| compound | space group | system | method | average volume per atom [Å3/atom] | measured |
|---|---|---|---|---|---|
| cubic CsPbCl3 | Pm-3m | biaxial ε_∥ = -1.6%, (111) plane | PBE | 36 | unstrained CsPbCl3 (Pm-3m): volume = 35.22 Å³/atom (diffraction) |
| cubic K2SnBr6 | Fm-3m | - | PBE | 36 | - |
| SnCaHf2O6 | Amm2 | - | SevenNet-l3i5 (machine-learned potential) | 14 | - |
| α-AgF2 | Pbca | -2% uniaxial strain along [100] | r2SCAN+D3(BJ) | 14 | unstrained AgF2 (Pbca): volume = 13.80 Å³/atom (diffraction) |